| Crystal | Space group | System | Method | Remark | Result | experimental value |
|---|---|---|---|---|---|---|
| monoclinic CdMg5O6 | C2/m, #12 | neutral vacancy on the Mg sublattice (VMg) (site 2 of 3), periodic cell with 24 atoms | DFT-PBEsol | - | net μ_spin per cell 1.999 μB; largest atomic spin magnetic moment 0.220 μB | - |
| L12 LaSn3 | - | substitutional Y on the La site (YLa), substitution level 1/8 | DFT-r2SCAN | - | N(E) within ~0.4 eV of EF 0.530 states/eV per atom | - |
| α-F2HK | - | substitutional S on the F site (SF), substitution level 1/16 | DFT-r2SCAN | - | net μ_spin per cell 1 μB | - |
| MgAl2S4 | Pnma | Ge substituting for Al (4-fold site), 1 in 8 | DFT-PBE | doubtful: it includes the strain energy of another functional's geometry | substitution energy E_sub 3.0 eV | - |
| tetragonal Al11Ni2TaTi2 | P4mm, #99 | - | DFT-PBEsol | - | N(E) within ~0.4 eV of EF 0.382 states/eV per atom | - |
| ε-GaTe | - | two-dimensional crystal, 2 ML | PBEsol+D3 | doubtful | E_vac − E_VBM 4.8 eV | GaTe (C2/m): ionisation energy 4.95 eV |
| tetragonal CaLi2O4Si (100) | I-42m, #121 | 5.0 Å thick film | BLYP+D3(BJ) | doubtful: it includes the strain energy of another functional's geometry | E_surf 1.7 J m-2 | - |
| orthorhombic CHfN2Ti2 (010) | Imm2, #44 | 8.7 Å thick film | optB88-vdW | - | work function φ 3.3 eV | - |
| trigonal BaLiP | P31m, #157 | substitutional C on the P site (CP) (next to 3 Ba and 6 Li), substitution level 1/9 | DFT-PBEsol | - | net μ_spin per cell 1 μB | - |
| orthorhombic Ir3Li | Imm2, #44 | - | PBE+SOC | - | N(E) within ~0.4 eV of EF 0.708 states/eV per atom | - |
| monoclinic CoGeNiSi (100) | P2_1, #4 | 4.6 Å thick film | DFT-PBE | - | E_surf 0.9 J m-2 | - |
| HfZrSi2O8 | I-4m2 | neutral O vacancy (site 2 of 2), 36-atom cell | DFT (LDA) | - | largest displacement of a host atom 0.227 Å | - |
| triclinic Ge2SSe3 | P1, #1 | - | MACE-MPA-0 (machine-learned potential) | doubtful: the cell and its end members may not have kept one structure | GeSe2–GeS2 mixing energy (Fdd2 endmembers as reference) 2.892 meV atom⁻¹ | - |
| Sn3S5Se | R3 | sheet, 3 layers | DFT-PBE | - | theoretical band gap 1.2 eV | - |
| rutile O2W (001) | - | 6.8 Å thick film | DFT-PBE | - | work function φ 4.0 eV | O2W (P21/c): work function 4.95 eV |
| orthorhombic GeMoSi | Pmn2_1, #31 | - | PET-OMat-S (machine-learned potential) | - | heat of formation -0.2 eV atom⁻¹ | - |
| Co3Au | Pm-3m | - | DFT-PBEsol | - | crystal density 12.85 g/cm³; average nearest-neighbor distance ⟨dNN⟩ 2.575 Å; a 3.642 Å; avg. distance from Au to its 12 NNs 2.575 Å; avg. distance from Co to its 12 NNs 2.575 Å | - |
| CdMgBr2I2 | Pmm2 | Se substituting for I (next to 2 Cd), 1 in 8 | DFT-PBE | - | net μ_spin per cell 1 μB; largest atomic spin magnetic moment 0.347 μB | - |
| trigonal Te | P3121 | (0001) surface, 5.9 Å film | DFT (LDA) | - | electron affinity χ 5.2 eV | Te (hexagonal, P3121): electron affinity 4.44 eV |
| AlP | I-4m2 | neutral P vacancy, under -2% of biaxial strain in the (001) plane, 32-atom cell, Al-rich | MACE-MPA-0 (machine-learned potential) | - | formation energy E_f 2.0 eV | - |
| anatase HfO2 (001) | - | 10.5 Å thick film | DFT-PBE | - | theoretical minimum vertical band gap 3.763 eV | bulk HfO2 (monoclinic, P21/c): smallest direct gap 5.61 eV (powder, 300 K, diffuse reflectance) |
| TaMoC2 | P-6m2 | (11-20) surface, 4.4 Å film | DFT-PBEsol | - | N(E) within ~0.2 eV of EF 0.666 states/eV per atom | - |
| fcc Pd | - | substitutional Au impurity (AuPd), substitution level 1/27 | DFT-PBE | - | substitution energy E_sub -0.2 eV | - |
| monoclinic Mn5O8 | C2/m, #12 | - | DFT-HSE06 | - | largest atomic spin magnetic moment 3.914 μB | ordered moment 3.8 μB (for Mn, give or take 0.2, the largest of three sites, at 9 K, by neutron diffraction, on a powder) |
| tetragonal InN2Sc (110) | P4/mmm, #123 | 11.4 Å thick film | DFT-PBEsol | - | E_vac − E_VBM 3.8 eV | - |
| orthorhombic SeTe3Zn4 | Amm2, #38 | - | DFT-PBE | doubtful: it includes the strain energy of another functional's geometry | heat of formation -0.5 eV atom⁻¹ | - |
| Li2CN2 | I4/mmm | Si substituting for N, 1 in 18 | DFT-PBE | - | net μ_spin per cell 1 μB; largest atomic spin magnetic moment 0.080 μB | - |
| hexagonal LiMg2 | P6_3/mmc, #194 | - | PBE+D3(BJ) | doubtful | N(E) within ~0.2 eV of EF 0.372 states/eV per atom | - |
| rhombohedral BiSbTe3 | R3m, #160 | two-dimensional crystal, 2 ML | DFT-PBEsol | - | theoretical minimum vertical band gap 0.454 eV | - |
| tetragonal Cr2Tl | I4/mmm, #139 | - | vdW-DF-cx | doubtful: it includes the strain energy of another functional's geometry | heat of formation 0.6 eV atom⁻¹ | - |
| rhombohedral S8Sn3Zr | R-3m, #166 | substitutional Cl on the S site (ClS) (next to 3 Sn), substitution level 1/32 | DFT-PBEsol | doubtful | net μ_spin per cell 0.000 μB; largest atomic spin magnetic moment 0.000 μB | - |
| orthorhombic Al2Ni (001) | Immm, #71 | 4.0 Å thick film | DFT (LDA) | - | E_surf 1.8 J m-2 | - |